Simulation summary

With DFT-PBEsol, we obtain for Co$_{3}$Pd$_{5}$ [P4/mmm, No. 123] (biaxial ε$_{∥}$ = +3%, (001) plane) an electronic DOS in a window of about ±0.2 eV centered on the Fermi energy of 1.184 states/eV per atom, a spin polarisation near the Fermi level of -76.44 %, a largest on-site spin moment of 2.005 μB, a magneto-crystalline anisotropy energy per atom (positive values indicate an easy axis) of -0.089 meV/atom, a magnetocrystalline anisotropy energy density (positive for an easy axis) of -1.067 MJ/m³ and a M$_{orb}$ for the most magnetic atomic species of 0.105 μB.
Calculations on Mg2FeH6 [Fm-3m] with DFT-PBEsol yield a volume of 7 Å^3/atom. In experiments on it, the volume is 7.38 Å³/atom (diffraction).
Calculations on YSc$_{2}$S$_{3}$ [P$\bar{3}$m1, No. 164] with SCAN+rVV10 (remark: doubtful: it includes the strain energy of another functional's geometry) yield a formation energy from the elements of -2.2 eV atom⁻¹.
With PET-OMat-S (machine-learned potential), we obtain for MgSnC2N4 [R-3m] (remark: without LO-TO splitting) a maximum zone-center phonon frequency (no LO-TO splitting) of 2196 cm-1.
With DFT-PBEsol, we obtain for NiTi [P31m, No. 157] an a-axis lattice constant of 7.162 angstrom, a unit cell dimension c of 5.286 angstrom, a mass density of 6.782 g/cm^3, a mean nearest-neighbour distance of 2.456 angstrom, a shortest bond length from Ni to its first coordination sphere of 2.408 angstrom and a longest Ni bond length in the first coordination shell of 2.878 angstrom. As measured, NiTi (austenite, Pm-3m) has a density of 6.45 g/cm³ (typical value for wire).
With PET-MAD-S 1.6 (machine-learned potential), we obtain for Ni$_{3}$Ga [I4/mmm, No. 139] (uniaxial strain ε = -0.75% along [110]) a volume of 11 Å^3/atom.
Calculations on Ta3Sb [Pm-3n] with PET-MAD-S 1.6 (machine-learned potential) yield a formation energy from the elements of -0.2 eV atom⁻¹.
With DFT-PBEsol, we obtain for IrCo5 [P-62m] a bulk modulus K of 244 GPa.
Calculations on Hf$_{2}$Zr$_{3}$N$_{4}$ [P$\bar{3}$m1, No. 164] with r2SCAN-L (remark: doubtful: the average over energy may be far from the value at the Fermi level itself, and can even change the other way) yield an electronic DOS in a window of about ±0.2 eV centered on the Fermi energy of 0.406 states/eV per atom.
With PET-OMat-S (machine-learned potential), we obtain for Pt$_{3}$Ni$_{5}$ [I$\bar{4}$m2, No. 119] an elastic stiffness coefficient c$_{44}$ of 106.2 GPa, an isotropic Poisson ratio (VRH) of 0.326, a v$_{L}$ (polycrystal) of 4.719 km s⁻¹, a polycrystalline transverse sound velocity of 2.397 km s⁻¹ and a θ$_{D}$^el of 342.6 K.
With DFT (r2SCAN), we obtain for Mo3As [Pm-3n] a volume of 15 Å^3/atom.
Calculations on Mg$_{2}$GeSn$_{3}$O$_{6}$ [Cm, No. 8] with hybrid DFT (HSE06) yield a calculated band gap of 2.1 eV.